Crystal, Space group, System, Method, Remark, Result, lab value
CoPt, #51, -, HSE06, not the ground state, ΔHf -0.49 eV/atom, CoPt (P4/mmm): formation enthalpy -25 kJ/mol (thermochemical compilation)
Na₃AgO₂, #72, -, r2SCAN, -, average volume per atom 14.4 Å³/atom, volume 14.74 Å³/atom (diffraction)
CoPtCu10, C2/m, at 6 GPa, WC, -, "near-Fermi-level density of states (DOS, window half-width ≈ 0.4 eV) 0.568 states/eV per atom; spin polarization P close to the Fermi level -41.73 %; largest single-site spin moment (m_max) 1.324 μ_B", -
CsMg₄PAs₂, #123, +2% biaxial strain in the (100) plane, PBEsol, doubtful, average ε∞ 7.330; direction-averaged n(0) 2.707, -
rhombohedral Al₄C₃, -, +1% biaxial strain in the (10-10) plane, PBEsol, without LO-TO splitting, highest phonon wavenumber at q = 0 (without LO–TO splitting) 832 cm^-1, "Al4C3 (R-3m): highest zone-centre phonon 864 cm⁻¹ (the highest of six Raman-active modes, at room temperature, by Raman spectroscopy, on a powder)"
CaNbVO₆, #8, -, PBEsol, doubtful: the cell and its end members may not have kept one structure, mixing energy relative to CaV₂O₆ and CaNb₂O₆ in the C2/m structure 15.53 meV per atom, -
Hg₄SeTe₃, #25, -, HSE06, -, average volume per atom 33.9 Å³/atom, -
MgLu₂Ag, #225, -, r2SCAN, -, average volume per atom 23.7 Å³/atom, -
Pb₂ScNbO₆, #123, -, r2SCAN+rVV10, doubtful, directional harmonic mean hole mass ⟨1/mh*⟩⁻¹ 0.486 m_e, -
wolframite-type GaTaO₄, #13, +2.4% biaxial strain in the (001) plane, GW (G₀W₀@HSE06), -, calculated band gap Eg 5.77 eV, "unstrained GaTaO4 (P2/c): band gap 4.61 eV (powder, diffuse reflectance)"
Hg2Zn3Se4Te, R3m, at 8 GPa, MACE-MPA-0 (machine-learned potential), without LO-TO splitting, highest phonon wavenumber at q = 0 (without LO–TO splitting) 249 cm^-1, -
chalcopyrite ZnSiN₂, -, -, LDA, -, softest optical mode frequency at q = 0 (negative if unstable) 183.6 cm^-1, -
GaAlPSb, Pmm2, -, PET-MAD-S 1.6 (machine-learned potential), -, average volume per atom 24.5 Å³/atom, -
Ga₄AsPSb₂, #82, +0.5% uniaxial strain along [100], HSE06, -, lattice constant c 11.63 Å; density ρ 5.206 g/cm3; average distance from each atom to its closest neighbor 2.467 Å; minimum distance from Ga to its nearest neighbors 2.395 Å; distance from Ga to its farthest first-shell neighbor 2.649 Å; mean transverse normal strain -0.147 %, -
BaYAgS₂Se, #63, -, PET-OMAD-S (machine-learned potential), -, ΔHf -1.63 eV/atom, -
CdSiP₂, #122, +2.4% uniaxial strain along [110], RS-DDH, -, calculated Eg (direct) 1.777 eV, unstrained CdSiP2 (I-42d): smallest direct gap 2.65 eV (298 K)
InGa₂P₂As, #119, at 1.5 GPa, PET-MAD-S 1.6 (machine-learned potential), -, average volume per atom 22.4 Å³/atom, -
tau-MnAl, P4/mmm, -, r2SCAN, -, net spin moment 1.35 μB per atom, -
Al₅Bi₂As₂Sb, #160, -, PBEsol, -, softest optical mode frequency at q = 0 (negative if unstable) 27.46 cm^-1, -
LiBaGaBi₂, #119, on the lattice of LiBaAlBi2, PBEsol, -, "near-Fermi-level density of states (DOS, window half-width ≈ 0.2 eV) 0.140 states/eV per atom", -
wurtzite-stannite MgCu₂SiS₄, -, +1.5% biaxial strain in the (001) plane, LDA, -, strain energy Es 3.748 meV per atom; average in-plane stress (tensile positive) 2.253 GPa, -
InAl₃P₃As, #156, on the lattice of InAl3P3Sb, PBEsol, -, calculated band gap Eg 1.37 eV, -
La₄SnGe₃, #8, -1% biaxial strain in the (010) plane, PET-OMat-S (machine-learned potential), -, strain energy Es 2.202 meV per atom; average in-plane stress (tensile positive) -1.168 GPa, -
MgPO₃, #148, -, WC, -, calculated band gap Eg 2.69 eV, -